Simulation summary

The (201) surface of V6GeSi [Pm-3] was studied in DFT (r2SCAN), where its work function equals 4.35 eV.

Within HSE06, with r²SCAN's spin-orbit correction, N1 Sb1 Sr3 [#194] (wavelength: 980, thickness: 1500, diameter: 30, bias: 3, gap: HSE06, bands: semilocal) is found to have a calculated band gap in the photodiode of 1.48 eV.

Ag1 Fe1 Mo2 O8 [#13] was studied in r²SCAN+U, with HSE06's ε∞, where its highest vibration at Γ, with the longitudinal shift equals 940 cm⁻¹ and its largest principal refractive index equals 2.45.

Within Boltzmann equation in r²SCAN, Ba1 Li1 S3 Sb1 [#55] is found to have a share of the lattice thermal conductivity that is tunnelling between modes at 300 K by the Boltzmann equation in r2SCAN of 15.35 % and a mean width of the phonons, as a share of their frequency, at 300 K by the Boltzmann equation in r2SCAN of 3.24 %.

TlGaSe₂ (thallium gallium diselenide) [#140] was studied in DFT (r2SCAN), where its formation energy equals -0.68 eV/atom.

FeSi-type RuSi [P213] (temperature: 300, carriers: electrons, doping: 19) was studied in DFT (r2SCAN), where its mobility of electrons at 300 K by AMSET along the second-best axis equals 114 cm²/(V s), its share of polar phonons in the pure crystal's scattering of electrons at 300 K equals 57 %, its rate at which polar phonons scatter electrons in the pure crystal at 300 K equals 5.5 per ps, its mobility with 10¹⁹ electrons per cm³ at 300 K by AMSET equals 76 cm²/(V s), its conductivity with 10¹⁹ electrons per cm³ at 300 K by AMSET equals 196 S/cm and its peak power factor with electrons at 300 K by AMSET along the best axis equals 459.4 μW/(cm K²).

Within DFT (r2SCAN), In4 P1 Sb3 [#25] (remark: without scattering by electrons) is found to have a lattice thermal conductivity along a at 300 K by the Boltzmann equation in r2SCAN of 11.23 W/(m K), a lattice thermal conductivity along b at 300 K by the Boltzmann equation in r2SCAN of 10.48 W/(m K), a lattice thermal conductivity along c at 300 K by the Boltzmann equation in r2SCAN of 9.52 W/(m K), a mean lattice thermal conductivity with one isotope of each element at 300 K by the Boltzmann equation in r2SCAN of 10.45 W/(m K) and a lattice thermal conductivity in its best direction at 300 K by the Boltzmann equation in r2SCAN of 11.23 W/(m K).

F4 Sn1 Zn1 [#36] was studied in r²SCAN+rVV10, where its volume equals 13.9 Å³/atom.

Within r²SCAN+rVV10, Mg2SeS [P-4m2] is found to have a lattice thermal conductivity along a at 300 K by the Boltzmann equation in r2SCAN of 21.15 W/(m K), a lattice thermal conductivity along b at 300 K by the Boltzmann equation in r2SCAN of 21.15 W/(m K), a lattice thermal conductivity along c at 300 K by the Boltzmann equation in r2SCAN of 16.52 W/(m K), a free path beyond which half of the heat is carried at 300 K by the Boltzmann equation in r2SCAN of 95.6 nm, a mean lattice thermal conductivity with one isotope of each element at 300 K by the Boltzmann equation in r2SCAN of 20.99 W/(m K) and a share of the heat-carrying phonons' scattering that is by four-phonon collisions at 300 K by the Boltzmann equation in r2SCAN of 11.1 %.

Within DFT (r2SCAN), Ge2 N2 Sr3 [#11] is found to have a least plasma energy over polarisations of 0.49 eV, a ratio of the second-greatest to the greatest of the three principal plasma energies of 0.16, a share of sunlight that a flat surface absorbs of 69 %, a transmittance of daylight through a film 10 nm thick of 51 %, a plasmonic quality −ε1/ε2 at 633 nm of 0.00 and a reflectance at 633 nm of 26 %.

LiTaO₃ (lithium tantalate) [#62] was studied in DFT (r2SCAN), where its bulk modulus equals 88 GPa. When LiTaO3 (R3c) is measured, the bulk modulus is 124.6 GPa (single crystal, 298 K, constant E, Reuss value from measured single-crystal elastic constants).

B1 S2 Tl1 [#167] was studied in r²SCAN+rVV10, where its volume equals 24.0 Å³/atom. As measured, B1 S2 Tl1 (R-3m) has a volume of 20.49 Å³/atom (diffraction).

Within DFT (r2SCAN), La3Ga5GeO14 [P3] is found to have a magnetic moment of 0.00 μB/atom.

The (10-12) surface of Hf3MoZn2 [P-3m1] was studied in DFT (r2SCAN), where its surface energy equals 2.31 J/m2.

Co8 Li1 O16 [#2] was studied in r²SCAN+U+rVV10 (remark: the magnetic order is undecided), where its magnetic moment equals 0.04 μB/atom.

Within DFT (r2SCAN), the (0001) surface of InZr4S8 [R-3m] is found to have a surface energy of 0.06 J/m2.

Within AMSET without the carriers' screening of phonons (r²SCAN's bands fitted to HSE06's, with spin-orbit coupling), Ba1 Bi2 O1 Sr3 [#107] (temperature: 600, bands: hse06, carriers: electrons, doping: 19) is found to have a mobility of electrons at 600 K by AMSET of 41 cm²/(V s), a mobility of electrons at 600 K by AMSET along the second-best axis of 58 cm²/(V s), a share of polar phonons in the pure crystal's scattering of electrons at 600 K of 96 %, a rate at which polar phonons scatter electrons in the pure crystal at 600 K of 164.1 per ps, a mobility with 10¹⁹ electrons per cm³ at 600 K by AMSET of 35 cm²/(V s) and a conductivity with 10¹⁹ electrons per cm³ at 600 K by AMSET of 57 S/cm.

GeSe₂ (germanium diselenide) [#166] (temperature: 300) was studied in Boltzmann equation in the hybrid HSE06+D3 (remark: k-mesh untested), where its mean lattice thermal conductivity at 300 K by the Boltzmann equation in HSE06 equals 5.92 W/(m K).

Within DFT (r2SCAN), ScNi4Si2 [P42/mnm] is found to have a volume of 12.5 Å³/atom.

Hf3 N4 Sr1 [#194] was studied in G0W0 from r²SCAN, where its lifetime of electrons at 2 eV by G0W0 equals 6.0 fs, its inelastic mean free path of electrons at 2 eV by G0W0 equals 3.8 nm, its inelastic mean free path of electrons at 5 eV by G0W0 equals 0.7 nm, its lifetime of holes at 2 eV by G0W0 equals 4.9 fs and its inelastic mean free path of holes at 2 eV by G0W0 equals 2.3 nm.

Os1 Ti5 [#12] was studied in DFT (r2SCAN), where its magnetic moment equals 0.00 μB/atom.

Within DFT (r2SCAN), the (310) facet of Ce1 O8 U3 [#65] is found to have a surface energy of 0.98 J/m2.

As3 Rb1 Sn3 [#62] was studied in a fit to the RPA's screening (on r²SCAN's bands), where its inverse range of the screening equals 1.12 Å⁻¹.

Mn1 O8 P2 Sr1 Zn1 [#2] was studied in r²SCAN+U, where its shear modulus equals 39 GPa and its Young's modulus equals 102 GPa.